DFT results

With LDA, we obtain for CdCrSe2 (space group R3m) a density of electronic states g(E) within roughly 0.2 eV on either side of the Fermi level of 0.509 states/eV per atom, a mean Fermi speed of 3.084 10⁵ m/s, a spin polarization near the Fermi level of 100 % and a maximum spin magnetic moment on a single atom of 3.688 μB.
Calculations on molybdenum phosphide (space group P6₃/mmc) with PBEsol yield a density of electronic states g(E) within roughly 0.2 eV on either side of the Fermi level of 0.827 states/eV per atom and a mean Fermi speed of 4.848 10⁵ m/s.
With MACE-MPA-0 (machine-learned potential), we obtain for NbO₄Ti (space group P2₁) (remark: without LO-TO splitting) an ω_max(Γ) of 546 1/cm.
With PET-OMAD-S (machine-learned potential), we obtain for Bi₃Pt₂Sb (space group P2₁) an atomic volume of 24.6 A^3/atom.
Calculations on In2GaAlO6 (space group P-6m2) (+2% biaxial strain in the (11-20) plane, other dimensions held) with LDA yield an average electron effective mass of 0.22 mₑ.
Calculations on SnSiP2 (space group P3m1) with HSE06 yield a calculated bandgap energy of 1.35 eV.
Calculations on Fe₂TiV (space group P4/mmm) (+3.6% uniaxial strain along [001], other dimensions held) with LDA yield a density of electronic states g(E) within roughly 0.2 eV on either side of the Fermi level of 1.060 states/eV per atom, a mean Fermi speed of 2.200 10⁵ m/s, a spin polarization near the Fermi level of 39.47 % and a maximum spin magnetic moment on a single atom of 0.404 μB.
With PBE, we obtain for NbP₄Ta (space group Cm) (+1.5% uniaxial strain along [100], other dimensions held) a calculated bandgap energy of 0.00 eV.
Calculations on C₂Ge₈SiSn (space group Cm) (+0.8% biaxial strain in the (010) plane) with r2SCAN+rVV10 yield a density of electronic states g(E) within roughly 0.4 eV on either side of the Fermi level of 0.081 states/eV per atom.
With PET-OMAD-S+D3(BJ) (machine-learned potential), we obtain for YSc2InN4 (space group R-3m) (+1% biaxial strain in the (10-10) plane) an atomic volume of 12.1 A^3/atom.
Calculations on CsCl-type MgPd with SCAN (remark: doubtful) yield a mean Fermi speed of 6.206 10⁵ m/s.
With PBEsol, we obtain for AlH₆La (space group R-3m) (-0.5% biaxial strain in the (0001) plane) an atomic volume of 9.2 A^3/atom.
In experiments on unstrained NiSc (Pm-3m), the volume is 15.94 Å³/atom (diffraction). Calculations on NiSc (space group Pm-3m) (-3% biaxial strain in the (001) plane) with r2SCAN yield an atomic volume of 15.1 A^3/atom.
With PBE+D3(BJ), we obtain for MoS₂Se₂W (space group Pm) (+2% biaxial strain in the (001) plane) an average electron effective mass of 0.71 mₑ.
Calculations on BaHf₂O₆Sr (space group P4/mmm) (P4/mmm order with 67% unlike pairs) with PET-OMat-S+D3(BJ) (machine-learned potential) yield a ΔE relative to the P4/mmm ordered structure (33% unlike pairs) of 2.016 meV per atom.
Calculations on CsCl-type RuSi (space group Pm-3m) with PBEsol (remark: doubtful) yield a density of electronic states g(E) within roughly 0.2 eV on either side of the Fermi level of 0.136 states/eV per atom.
With rev-vdW-DF2, we obtain for SnTe₄W (space group P3m1) an a-axis lattice constant of 3.753 Å, a c-axis length of 14.02 Å, a density ρ of 7.895 g/cm^3 and a mean NN distance of 2.884 Å.
With PBEsol, we obtain for CHf₄N (space group I-4m2) (-0.75% biaxial strain in the (001) plane) a strain perpendicular to the (001) plane of 0.494 %.
Calculations on AlInO₆Sc₂ (space group R3) (at 2 GPa) with PBEsol yield an atomic volume of 10.9 A^3/atom.
With PBE, we obtain for O₄SiSn (space group P2₁) a formation enthalpy of -2.00 eV atom⁻¹.
With PBE, we obtain for AsGeNi (space group F-43m) an atomic volume of 16.5 A^3/atom.
With PBEsol, we obtain for TaW3 (space group Pm-3n) a density ρ of 18.47 g/cm^3, a mean NN distance of 2.619 Å, an a-axis lattice constant of 5.088 Å and a mean bond length between the W site and its 14 nearest neighbours of 2.956 Å.
With PBEsol, we obtain for AlMnNi₂ (space group Fm-3m) (+1.5% uniaxial strain along [001]) a magnetic moment per atom of 1.02 μB per atom.
Calculations on Al₂GaP₃ (space group C222₁) with GFN1-xTB (tight binding) yield an energy difference ΔE with respect to the C222 ordered configuration of -0.969 meV per atom.
With PBE0, we obtain for Ag3ScF2Cl4 (space group I4/mmm) a calculated bandgap energy of 4.94 eV.
With PBE, we obtain for Ga₄Se₃Te₃ (space group Pm) (remark: doubtful: the gap is so narrow that the bands may be crossed or inverted) a calculated bandgap energy of 0.02 eV.
Measurements on ZnS (β, F-43m) find a static permittivity of 8.3. With PBE, we obtain for 2H-zinc sulfide (started as wurtzite) a static dielectric constant κ of 9.2.
When unstrained BaTiO3 (Pm-3m) is measured, the volume is 13.14 Å³/atom (298 K, diffraction). With PBEsol, we obtain for cubic barium titanate (-3% uniaxial strain along [111]) an atomic volume of 12.3 A^3/atom.
With revTPSS, we obtain for CdN₂Si (space group P-6m2) a density of electronic states g(E) within roughly 0.2 eV on either side of the Fermi level of 0.456 states/eV per atom and a mean Fermi speed of 4.104 10⁵ m/s.
Measurements on FeNi3 (Pm-3m) find an ordered moment of 3 μB (for Fe, ordered alloy, approximate value, neutron scattering). With BLYP, we obtain for awaruite (FeNi₃) a density of electronic states g(E) within roughly 0.2 eV on either side of the Fermi level of 0.768 states/eV per atom, a mean Fermi speed of 2.881 10⁵ m/s, a spin polarization near the Fermi level of -62.40 % and a maximum spin magnetic moment on a single atom of 2.963 μB.
With rigid-ion Morse (force field), we obtain for MgO₂Zn (space group Pmc2₁) (+1.6% uniaxial strain along [100]) a minimum optical phonon frequency ω_min at the Γ point (imaginary modes negative) of 100.7 1/cm.
With PBEsol, we obtain for GeRuSi (space group F-43m) an atomic volume of 15.9 A^3/atom.